DFT results

Formula & Symmetry & System & Functional & Remark & Cell volume per atom [Å³ per atom] & experiment \\
\hline
Bi2TiAlO6 & Amm2 & +2% uniaxial strain along [010] & SevenNet-0 (machine-learned potential) & - & 12 & - \\
GaAl$_4$Sb$_5$ & Imm2 & - & PET-MAD-S 1.6 (machine-learned potential) & - & 29 & - \\
HfGeSiO$_6$ & P2 & - & r²SCAN & - & 18 & - \\
Ta4WC5 & R-3m & -0.75% biaxial strain in the (0001) plane & MACE-MPA-0 (machine-learned potential) & - & 11 & - \\
WVC2 & Pmm2 & - & PET-MAD-S 1.6 (machine-learned potential) & - & 10 & - \\
CsRbSn$_2$Cl$_6$ & P4/mmm & - & GGA-PBEsol & - & 33 & - \\
ZrGeO4 & Pmmm & - & GGA-PBE & - & 12 & ZrGeO4 (I41/a): volume 10.41 Å³/atom (diffraction) \\
Y$_2$Ti$_2$O$_5$Se$_2$ & I4/mmm & under 4 GPa & GGA-PBEsol & - & 15 & - \\
titanium (Ti) & Im$\bar{3}$m & - & PET-OMAD-S (machine-learned potential) & - & 17 & volume 17.68 Å³/atom (298 K, diffraction) \\
ZnSnO$_2$ & P4/nmm & under 4 GPa & rev-vdW-DF2 & - & 16 & - \\
strontium titanate (SrTiO$_3$) & P6$_3$/mmc & +2.4% isotropic strain within the (0001) plane & GGA-PBEsol & - & 13 & unstrained SrTiO3 (Pm-3m): volume 11.85 Å³/atom (diffraction) \\
Ruddlesden-Popper Sr$_2$HfO$_4$ & I4/mmm & under uniaxial strain of -2% in the [100] direction & PET-OMAD-S (machine-learned potential) & - & 15 & - \\
NbW$_3$Se$_8$ & Pmm2 & under uniaxial strain of +1.2% in the [100] direction & GFN1-xTB (tight binding) & - & 19 & - \\
rock-salt CdS & Fm-3m & - & r²SCAN & - & 20 & CdS (F-43m): volume 24.81 Å³/atom (diffraction) \\
WMoSe$_4$ & P$\bar{6}$m2 & -1% isotropic strain within the (0001) plane & r²SCAN+D3(BJ) & - & 20 & - \\
tetragonal lead titanate & P4mm & - & rev-vdW-DF2 & - & 13 & volume 12.68 Å³/atom (298 K, diffraction) \\
shandite (Ni$_3$Pb$_2$S$_2$) & - & - & DFT-LDA & - & 17 & volume 17.51 Å³/atom (diffraction) \\
B2 ScAg & - & - & revPBE & - & 21 & volume 19.86 Å³/atom (diffraction) \\
cubic strontium hafnate & - & - & AM05 & - & 14 & - \\
InSbPAs & Pmm2 & - & MACE-MPA-0 (machine-learned potential) & - & 23 & - \\
Cu$_2$In$_3$ & C2/m & under 5 GPa & PET-MAD-S 1.6 (machine-learned potential) & - & 18 & - \\
MoCo & R$\bar{3}$m & - & EAM (force field) & - & 14 & - \\
Ru$_{11}$Rh & Pmm2 & - & GGA-PBE & - & 14 & - \\
Cu$_2$GaAlTe$_4$ & I$\bar{4}$ & +1% isotropic strain within the (001) plane & GGA-PBEsol & - & 27 & - \\
AlB3As4 & Imm2 & - & GFN1-xTB (tight binding) & doubtful: it relaxed to a cell whose proportions differ from the given one's by over 8% & 17 & - \\
hexagonal close-packed lanthanum & - & hcp (A3) input geometry & GGA-PBEsol & - & 34 & La (Fm-3m): volume 37.03 Å³/atom (diffraction) \\
Pb$_2$SSe & R$\bar{3}$m & under uniaxial strain of -0.5% in the [1$\bar{1}$00] direction & PET-MAD-S 1.6 (machine-learned potential) & - & 28 & - \\
MnRhNiSi & F$\bar{4}$3m & - & r²SCAN & - & 12 & - \\
Ni$_3$Sn$_2$Bi$_2$ & C2/m & +4.5% isotropic strain within the (001) plane & WC & doubtful: this method may have relaxed the cell to another structure than the given one & 21 & - \\
Sr$_2$FeTaO$_6$ & P4/mmm & - & SevenNet-l3i5 (machine-learned potential) & - & 13 & Sr2FeTaO6 (P21/c): volume 12.57 Å³/atom (diffraction) \\
HfZr$_3$TiN$_5$ & Cm & under uniaxial strain of +2.4% in the [001] direction & r²SCAN & - & 12 & - \\
NaNbSe$_2$ & P6$_3$/mmc & +2.4% isotropic strain within the (0001) plane & vdW-DF-cx & - & 21 & unstrained NaNbSe2 (P63/mmc): volume 20.10 Å³/atom (diffraction) \\